DFT results

wurtzite tin carbide was studied in DFT-PBE, where its calculated bandgap energy equals 0.96 eV.
Cu$_{2}$CdMnCl$_{6}$ [R3] was studied in DFT-PBEsol, where its calculated bandgap energy equals 1.48 eV.
beta-magnesium chloride [P$\bar{3}$m1] was studied in PBE+D3(BJ)+SOC, where its calculated bandgap energy equals 5.53 eV. Experimentally, MgCl2 (R-3m) has a band gap of 9.2 eV.
Within HSE06@PBE, an atomically thin sheet of tungsten disulfide (WS$_{2}$) is found to have a calculated bandgap energy of 2.34 eV.
Within WC, Cs$_{2}$SnGeBr$_{6}$ [P4/mmm] is found to have a calculated bandgap energy of 0.00 eV. Measurements on Cs2SnGeBr6 (alloy, Pm-3m) find a band gap of 1.9 eV (diffuse reflectance).
Within HSE06+D3(BJ), ordered Cd$_{0.5}$Zn$_{0.5}$Te [R3m] is found to have a calculated bandgap energy of 1.53 eV.
Ti$_{2}$PdZn [P4/mmm] (+2% biaxial strain in the (001) plane, other dimensions held) was studied in DFT-PBEsol, where its calculated bandgap energy equals 0.00 eV.
Within AM05, manganese disulfide (MnS$_{2}$) [Pnnm] (+1.5% uniaxial strain along [100]) is found to have a calculated bandgap energy of 0.00 eV. When unstrained MnS2 (Pa-3) is measured, the band gap is 2.0 eV (approximate value quoted from Zhou et al.).
Within GW (G₀W₀@PBE), cubic germanium telluride is found to have a calculated bandgap energy of 0.45 eV. In the lab, GeTe (R3m) shows an optical gap of 0.8 eV (crystalline, approximate absorption edge, probably Burstein-shifted above the true gap).
Cs2TeSe2 [Cmc21] (+1.6% uniaxial strain along [010], other dimensions held) was studied in r2SCAN0, where its calculated bandgap energy equals 2.39 eV.
Within HSEsol, SrHgPBr [Pmm2] (+2% uniaxial strain along [001]) is found to have a calculated bandgap energy of 1.47 eV.
wurtzite MgTe [P63mc] (+2.4% biaxial strain in the (0001) plane, other dimensions held) was studied in DFT-PBE, where its calculated bandgap energy equals 2.11 eV. In the lab, unstrained MgTe (β, wurtzite, P63mc) shows a band gap of 3.49 eV (direct).
Within DFT-r2SCAN, a sheet of HfSn2SSe5 is found to have a calculated bandgap energy of 0.73 eV.
tin(IV) bromide (SnBr$_{4}$) [P$\bar{4}$3m] was studied in HSE06@PBE, where its calculated bandgap energy equals 3.07 eV.
Within DFT-PBEsol, Al2InGaO6 [R3] (-1.6% uniaxial strain along [11-20]) is found to have a calculated bandgap energy of 3.08 eV.
Within PBE0@PBE, antifluorite Rb2Se [Fm-3m] (+2.4% biaxial strain in the (110) plane) is found to have a calculated bandgap energy of 3.23 eV.
Within vdW-DF-C09, AlBN$_{2}$ [P$\bar{6}$m2] is found to have a calculated bandgap energy of 2.35 eV.
HfTaSi$_{2}$ [R$\bar{3}$m] was studied in DFT-r2SCAN, where its calculated bandgap energy equals 0.00 eV.
Within WC, ordered Hg$_{0.2}$Zn$_{0.8}$S [R3m] is found to have a calculated bandgap energy of 0.71 eV.
Within DFT-HSE06, nickel selenide (NiSe) [F$\bar{4}$3m] is found to have a calculated bandgap energy of 0.00 eV.
Within DFT (LDA), CoAu$_{2}$Cu [C2/m] (-1% biaxial strain in the (100) plane) is found to have a calculated bandgap energy of 0.00 eV.
Within HSE06@PBE, AlB$_{3}$N$_{4}$ [Pmm2] is found to have a calculated bandgap energy of 4.07 eV.
Within HSEsol, HfSn$_{3}$O$_{8}$ [P2] is found to have a calculated bandgap energy of 3.54 eV.
Within HSE06@PBE, rutile GeO2 [P42/mnm] (+2.25% shear strain between [100] and [001]) is found to have a calculated bandgap energy of 2.96 eV. Experiment gives unstrained GeO2 (rutile, P42/mnm) a band gap of 4.68 eV.